First-principles data

| compound | space group | system | functional | result | experimental value |
|---|---|---|---|---|---|
| MnAu2Al | #47 | same cell size and shape as MnAu2Ga | r²SCAN | magnetic moment per atom 0.00 Bohr magnetons per atom | unstrained MnAu2Al (Fm-3m): saturation moment per atom 0.775 μB |
| L12 SnNi3 | - | - | DFT-LDA | formation energy -0.24 eV atom⁻¹ | SnNi3 (P63/mmc): formation enthalpy -93.8 kJ/mol |